First-principles data

HSE12 predicts that the (101) face of SnCs<sub>2</sub>Br<sub>4</sub>I<sub>2</sub> (space group I4/mmm) (12.8 Å thick film) has a theoretical band gap of 2.50 eV. In the lab, SnCs2Br4I2 (alloy, Fm-3m) shows an optical gap of 1.63 eV (film, UV-vis-NIR absorption edge).

PBEsol gives a vanadium dopant on a Ta site (12-fold site) in Ta<sub>3</sub>B<sub>2</sub> (space group P4/mbm) (1/18 substitution) a density of states within about 0.4 eV of the Fermi level of 0.292 states/eV per atom.

LAK predicts that Ge2Bi2S2Te3 (space group R3m) (remark: doubtful: it includes the strain energy of another functional's geometry) has an energy of formation of -0.04 eV per atom.

PBEsol predicts that a Fe dopant on a Ti site in NiAs-type TiSe (space group P6<sub>3</sub>/mmc) (1/18 substitution) has a substitution energy of 2.45 eV.

PET-OMAD-S (machine-learned potential) predicts that the (001) surface of AgNO3 (space group P21212) (10.2 Å film) has a surface energy of 0.20 J/m².

r2SCAN predicts that GaPtBa (space group P2<sub>1</sub>3) has a volume of 27.1 Å³ per atom.

r²SCAN+SOC gives the (10-11) face of AlMo<sub>2</sub> (space group P-3m1) (11.0 Å thick film) a work function of 3.89 eV.

vdW-DF-C09 gives a H dopant on an O site (site 2 of 3) in CaSeO<sub>3</sub> (space group P2<sub>1</sub>/c) (1/24 substitution) (remark: doubtful: it includes the strain energy of another functional's geometry) a substitution energy of 3.88 eV.

HSE06 predicts that the (110) face of AlTa (space group I4<sub>1</sub>/amd) (11.1 Å thick film) has a theoretical band gap of 0.00 eV. As measured, bulk AlTa (phase not stated) has a band gap of 0 eV (metallic, no gap).

r2SCAN predicts that the (110) face of CrMo<sub>2</sub>W (space group F-43m) (4.3 Å thick film) (remark: doubtful) has a surface energy of 2.98 J/m².

BEEF-vdW gives Zn substituting for Pt in Ti3Rh2Pt2 (space group C2/m) (1 in 8) (remark: doubtful: it includes the strain energy of another functional's geometry) a substitution energy of 1.06 eV.

MACE-MPA-0 (machine-learned potential) predicts that a neutral missing Co atom in NiCo<sub>8</sub>B<sub>2</sub>Si<sub>4</sub> (space group I-42m) (30-site supercell, all Δμ = 0 relative to the elemental phases) has a defect formation energy of 1.21 eV.

optB86b-vdW predicts that a sheet of TaWSe4 (space group Pmma) (1 layer) has a work function of 5.48 eV.

HSE06 predicts that the (100) face of Zr<sub>2</sub>Hf<sub>2</sub>CN (space group Cmmm) (7.5 Å thick film) (remark: doubtful: it includes the strain energy of another functional's geometry) has a surface energy of 2.23 J/m².

r²SCAN+SOC predicts that the (001) face of InRuZr (space group Cmcm) (11.0 Å thick film) has a work function of 3.95 eV.

r2SCAN gives the (001) face of GaTi (space group I4<sub>1</sub>/amd) (4.8 Å thick film) a density of states within about 0.2 eV of the Fermi level of 1.349 states/eV per atom.

PET-MAD-S 1.6 (machine-learned potential) predicts that the (11-20) surface of Na4CdAs2 (space group R-3m) (7.7 Å film) has a surface energy of 0.42 J/m².

HSE06 predicts that a slab model of the (100) surface of GaIr<sub>2</sub>CaSi (about 8 Å thick, orientation given in the ordered crystal's axes, with europium in place of the outermost calcium) has a work function of 4.09 eV.

HSE06 gives an As dopant on a Se site (site 2 of 2) in a sheet of ordered PtS<sub>0.5</sub>Se<sub>1.5</sub> (1/12 substitution) a theoretical widest gap near the Fermi level of 1.561 eV and a theoretical gap between filled and empty levels of 0.000 eV.

PBEsol gives CuZrGe (space group P4/nmm) (remark: without LO-TO splitting) a top optical phonon of 256 cm⁻¹.

HSE06 predicts that Zr2CoNi (space group P21/m) has a density of states within about 0.4 eV of the Fermi level of 0.573 states/eV per atom.

PBEsol gives WCr<sub>3</sub>Mn<sub>2</sub>B<sub>8</sub> (space group C2) a mean distance from Cr to its 7 nearest neighbours of 2.185 Å and a mean distance from W to its 7 nearest neighbours of 2.227 Å.

r2SCAN gives Cu<sub>2</sub>SiTe<sub>3</sub> (space group Cm) a density of states within about 0.4 eV of the Fermi level of 0.155 states/eV per atom, a shear modulus (Hill average) of 27.53 GPa, a Young's modulus (Hill average) of 71.39 GPa, a Poisson's ratio (Hill average) of 0.296, a longitudinal speed of sound in a polycrystal of 4.079 km/s and a transverse speed of sound in a polycrystal of 2.194 km/s.

HSE06 predicts that an Ir dopant on a Nb site (6-fold site) in Nb<sub>3</sub>Si<sub>2</sub> (space group P4/mbm) (1/18 substitution) has a density of states within about 0.4 eV of the Fermi level of 0.395 states/eV per atom.